Computed values

We ran DFT (PBE) on NbMo$_{7}$N$_{8}$ (space group P3m1, No. 156) and found that its D(E) averaged from about 0.4 eV below to about 0.4 eV above E$_{F}$ is 0.444 states/eV per atom.
When TiMn2 (space group P63/mmc) is calculated with r2SCAN meta-GGA, the D(E) averaged from about 0.4 eV below to about 0.4 eV above E$_{F}$ is 1.206 states/eV per atom.
When copper monoxide (CuO) (space group P4/nmm, No. 129) is calculated with vdW-DF2, the D(E) averaged from about 0.4 eV below to about 0.4 eV above E$_{F}$ is 0.525 states/eV per atom and the Γ-point frequency of the computational cell's topmost phonon branch is 525.2 cm⁻¹.
We ran DFT (PBE) on Ca5Si3 (space group I4/mcm) (on the lattice of Sr5Si3) (remark: doubtful) and found that its D(E) averaged from about 0.4 eV below to about 0.4 eV above E$_{F}$ is 0.373 states/eV per atom.
When La3TiAl2O9 (space group Cmmm) (+1.6% biaxial strain in the (001) plane) is calculated with r2SCAN meta-GGA, the D(E) averaged from about 0.4 eV below to about 0.4 eV above E$_{F}$ is 0.192 states/eV per atom, the DOS spin polarization near E$_{F}$ is 70.38 %, the largest local spin magnetic moment μ$_{spin}$ is 0.717 μB, the energy relative to the unstrained structure is 5.782 meV per atom and the mean in-plane stress σ$_{∥}$ (positive = tensile) is 5.309 GPa.
When NbSSe (space group P$\bar{6}$m2, No. 187) (P$\bar{6}$m2 chemical order, 35% hetero-pairs) is calculated with DFT-LDA (remark: doubtful), the D(E) averaged from about 0.4 eV below to about 0.4 eV above E$_{F}$ is 0.695 states/eV per atom.
We ran PBE+D3(BJ) on WMoTa2S8 (space group P3m1) (at 3 GPa) and found that its D(E) averaged from about 0.4 eV below to about 0.4 eV above E$_{F}$ is 0.317 states/eV per atom.
We ran PBE+D2 on SiNb2N3 (space group P-3m1) and found that its D(E) averaged from about 0.4 eV below to about 0.4 eV above E$_{F}$ is 0.333 states/eV per atom.
When Hf$_{2}$Ta (space group P3m1, No. 156) (lattice fixed to that of Ti$_{2}$Ta) is calculated with DFT-LDA, the D(E) averaged from about 0.4 eV below to about 0.4 eV above E$_{F}$ is 1.277 states/eV per atom.
We ran DFT-LDA on Cu$_{2}$FeGeSe$_{4}$ (space group I$\bar{4}$2m, No. 121) and found that its D(E) averaged from about 0.4 eV below to about 0.4 eV above E$_{F}$ is 0.429 states/eV per atom and its largest local spin magnetic moment μ$_{spin}$ is 3.006 μB.
We ran DFT (PBE) on palladium monoselenide (PdSe) (space group P4$_{2}$/m, No. 84) (+3% equibiaxial strain in (001), other strain components zero) (remark: doubtful) and found that its D(E) averaged from about 0.4 eV below to about 0.4 eV above E$_{F}$ is 0.300 states/eV per atom.
We ran vdW-DF on Li2FeO3 (space group C2/m) (+1% biaxial strain in the (001) plane) and found that its D(E) averaged from about 0.4 eV below to about 0.4 eV above E$_{F}$ is 0.418 states/eV per atom and its largest local spin magnetic moment μ$_{spin}$ is 1.700 μB.
When CaGa$_{2}$ (space group P6$_{3}$/mmc, No. 194) is calculated with r2SCAN meta-GGA, the D(E) averaged from about 0.4 eV below to about 0.4 eV above E$_{F}$ is 0.118 states/eV per atom.
When simple cubic arsenic is calculated with PBE+D3(BJ), the D(E) averaged from about 0.4 eV below to about 0.4 eV above E$_{F}$ is 0.417 states/eV per atom.
When Hf$_{2}$Zr$_{2}$Se$_{5}$Te$_{3}$ (space group Pm, No. 6) is calculated with PBE+D3(BJ), the D(E) averaged from about 0.4 eV below to about 0.4 eV above E$_{F}$ is 0.228 states/eV per atom.
We ran DFT (PBE) on chromium(III) nitride (CrN) (space group I4/mmm, No. 139) (remark: doubtful) and found that its D(E) averaged from about 0.4 eV below to about 0.4 eV above E$_{F}$ is 0.536 states/eV per atom.
We ran DFT (PBEsol) on Fe$_{3}$Co$_{10}$Pt (space group P3m1, No. 156) and found that its D(E) averaged from about 0.4 eV below to about 0.4 eV above E$_{F}$ is 1.177 states/eV per atom, its DOS spin polarization near E$_{F}$ is -38.46 % and its largest local spin magnetic moment μ$_{spin}$ is 2.351 μB.
When Ca3FeN3 (space group P63/m) (+0.5% biaxial strain in the (0001) plane) is calculated with DFT (PBEsol), the D(E) averaged from about 0.4 eV below to about 0.4 eV above E$_{F}$ is 0.315 states/eV per atom, the largest local spin magnetic moment μ$_{spin}$ is 1.704 μB, the energy relative to the unstrained structure is 0.343 meV per atom and the mean in-plane stress σ$_{∥}$ (positive = tensile) is 0.853 GPa.
We ran DFT (PBE) on trilayer nickelate La-438 (remark: doubtful) and found that its D(E) averaged from about 0.4 eV below to about 0.4 eV above E$_{F}$ is 0.252 states/eV per atom.
When W$_{2}$Re$_{2}$SeTe$_{7}$ (space group Pm, No. 6) is calculated with DFT-LDA, the D(E) averaged from about 0.4 eV below to about 0.4 eV above E$_{F}$ is 0.405 states/eV per atom.
When IrNb (space group P4/mmm) is calculated with DFT-LDA, the D(E) averaged from about 0.4 eV below to about 0.4 eV above E$_{F}$ is 0.814 states/eV per atom.
Measurements on PtMn (P4/mmm) find an ordered moment of 4.3 μB (for Mn, at room temperature). When PtMn (space group P4/mmm, No. 123) is calculated with revTPSS (remark: doubtful: the run may have ended in a false, metastable or unconverged electronic or spin state), the D(E) averaged from about 0.4 eV below to about 0.4 eV above E$_{F}$ is 0.504 states/eV per atom and the largest local spin magnetic moment μ$_{spin}$ is 3.541 μB.
We ran DFT (PBE) on Mo$_{2}$Si$_{5}$C$_{7}$ (space group R3m, No. 160) (P = 4 GPa) and found that its D(E) averaged from about 0.4 eV below to about 0.4 eV above E$_{F}$ is 0.263 states/eV per atom.
When TiNb$_{3}$Co$_{8}$ (space group P$\bar{4}$m2, No. 115) is calculated with PW91, the D(E) averaged from about 0.4 eV below to about 0.4 eV above E$_{F}$ is 1.465 states/eV per atom.
We ran DFT-LDA on BaFe$_{2}$S$_{3}$ (space group Cmcm, No. 63) and found that its D(E) averaged from about 0.4 eV below to about 0.4 eV above E$_{F}$ is 0.564 states/eV per atom.
When MoReTe4 (space group C2/m) is calculated with r2SCAN+rVV10, the D(E) averaged from about 0.4 eV below to about 0.4 eV above E$_{F}$ is 0.358 states/eV per atom.
When LiMnS$_{2}$ (space group C2/m, No. 12) is calculated with DFT-LDA (remark: not the ground state), the D(E) averaged from about 0.4 eV below to about 0.4 eV above E$_{F}$ is 0.613 states/eV per atom and the largest local spin magnetic moment μ$_{spin}$ is 2.342 μB.
When Mo$_{4}$AlS$_{8}$ (space group F$\bar{4}$3m, No. 216) is calculated with DFT (PBEsol), the D(E) averaged from about 0.4 eV below to about 0.4 eV above E$_{F}$ is 0.521 states/eV per atom, the DOS spin polarization near E$_{F}$ is -5.35 % and the largest local spin magnetic moment μ$_{spin}$ is 0.106 μB.
When RuCo$_{2}$NiSi$_{8}$ (space group Pmmm, No. 47) is calculated with optB86b-vdW, the D(E) averaged from about 0.4 eV below to about 0.4 eV above E$_{F}$ is 0.339 states/eV per atom.
When Ti$_{4}$ZrSe$_{10}$ (space group P$\bar{3}$m1, No. 164) is calculated with DFT (PBE), the D(E) averaged from about 0.4 eV below to about 0.4 eV above E$_{F}$ is 0.309 states/eV per atom.
Experiment gives unstrained FeP (Pnma) an ordered moment of 0.46 μB (for Fe, 4.2 K, Fe I site). We ran DFT (PBE) on iron(III) phosphide (FeP) (space group Pnma, No. 62) (lattice fixed to that of FeAs) and found that its D(E) averaged from about 0.4 eV below to about 0.4 eV above E$_{F}$ is 0.523 states/eV per atom and its largest local spin magnetic moment μ$_{spin}$ is 1.031 μB.
When MoWFe$_{2}$Ga$_{4}$Ge$_{4}$ (space group I$\bar{4}$2m, No. 121) is calculated with DFT-LDA, the D(E) averaged from about 0.4 eV below to about 0.4 eV above E$_{F}$ is 0.734 states/eV per atom, the DOS spin polarization near E$_{F}$ is -20.74 % and the largest local spin magnetic moment μ$_{spin}$ is 1.462 μB.